Computed values

crystal, symmetry, system, method, V/N [Å³/atom], experiment
hexagonal LuIr3B2, "P6/mmm, hexagonal", -, DFT (PBE), 13.4, -
tetragonal Sr3Ti2ZrO9, "P4/mmm, tetragonal", -, SevenNet-l3i5 (machine-learned potential), 13.2, -
trigonal HgMg3S2Te2, "P3m1, trigonal", -, DFT (PBEsol), 28.3, -
Sr2ZnWO6, P21/c, +0.75% biaxial strain in the (001) plane, PET-OMat-S (machine-learned potential), 13.2, unstrained Sr2ZnWO6 (P21/c): volume 12.52 Å³/atom (diffraction)
tetragonal BaCaSn2O6, "P4/mmm, tetragonal", -, DFT (PBE), 14.1, -
Al3NPAs, P3m1, -0.75% uniaxial strain along [0001], PBE+D3, 17.7, -
HfSiO4, P2, -, DFT (PBE), 18.5, HfSiO4 (I41/amd): volume 10.73 Å³/atom (diffraction)
trigonal TaSiC2, "P3m1, trigonal", -, DFT (PBEsol), 12.2, -